delafossite silver aluminum oxide [No. 166], -1.5% equibiaxial strain in (10$\bar{1}$0) by r2SCAN meta-GGA => cell parameter a 2.885 Å, c-axis lattice parameter 18.11 Å, mass per unit volume 6.442 g/cm^3, average nearest-neighbor distance 1.942 Å, shortest Ag–neighbor distance in the first coordination shell 2.076 Å, maximum first-shell Ag–neighbour separation r$_{max}$ 2.076 Å [observed: unstrained AgAlO2 (3-layer polytype, R-3m): a = 2.887, c = 18.316 Å (powder XRD)]
Pb4Cd2SeTe5 [P3m1] by TASK => electron effective mass m* 0.16 m_0
Ba2VO4 [I4/mmm], +2% biaxial strain in the (100) plane by optB86b-vdW+U => maximum atom-resolved spin moment 0.986 μ_B
monoclinic wolframite-type copper(II) tungstate [No. 13], +3% equibiaxial strain in (010) by HSE06 hybrid DFT (remark: not the ground state) => lowest zone-center optical phonon frequency (negative if imaginary) 69.53 cm^-1
ordered Hf$_{0.5}$Zr$_{0.5}$Ge [No. 166] by TPSS => density of states N(E) averaged over approximately E$_F$ ± 0.2 eV 0.255 states/eV per atom, mean Fermi speed 4.879 10⁵ m/s
ordered WGe$_{0.5}$Si$_{0.5}$ [No. 225] by SCAN+rVV10 => mean atomic volume 14.2 Å^3/atom
anti-CdI2-type dititanium oxide by BEEF-vdW => lowest zone-center optical phonon frequency (negative if imaginary) 157.5 cm^-1
Pt$_4$S$_2$Se$_5$Te [No. 156] by HSE06+D3(BJ) (remark: doubtful: it relaxed to a cell whose proportions differ from the given one's by over 8%) => calculated band gap 0.00 eV
MAX-phase CGaZr$_2$ by MS0 => density of states N(E) averaged over approximately E$_F$ ± 0.2 eV 0.327 states/eV per atom
cubic perovskite BaMoO$_3$ [No. 221] by PBEsol+DMFT => largest long-lived d-shell local moment in the paramagnetic state 0.610 μ_B, largest instantaneous d-electron local moment 1.806 μ_B, mass enhancement m*/m 1.617
GaNb [No. 63], -1.5% equibiaxial strain in (010) by DFT-LDA (remark: doubtful: the average over energy may be far from the value at the Fermi level itself, and can even change the other way) => density of states N(E) averaged over approximately E$_F$ ± 0.2 eV 0.256 states/eV per atom
Ba$_3$MgO$_4$ [No. 65] by HSE06 hybrid DFT => calculated band gap 3.16 eV
NaPRb$_2$ [No. 194], +1.5% equibiaxial strain in (0001) by HSE06 hybrid DFT => lowest zone-center optical phonon frequency (negative if imaginary) 52.60 cm^-1
CuKO [No. 63] by SevenNet-l3i5 (machine-learned potential) => B$_0$ 27 GPa
AlCr [No. 221] by HSE06 hybrid DFT (remark: not the ground state) => calculated band gap 0.00 eV
AsSe$_2$Tl [No. 160], in the TlAsTe$_2$ lattice by LC-ωPBE+SOC => calculated minimum direct band gap 5.054 eV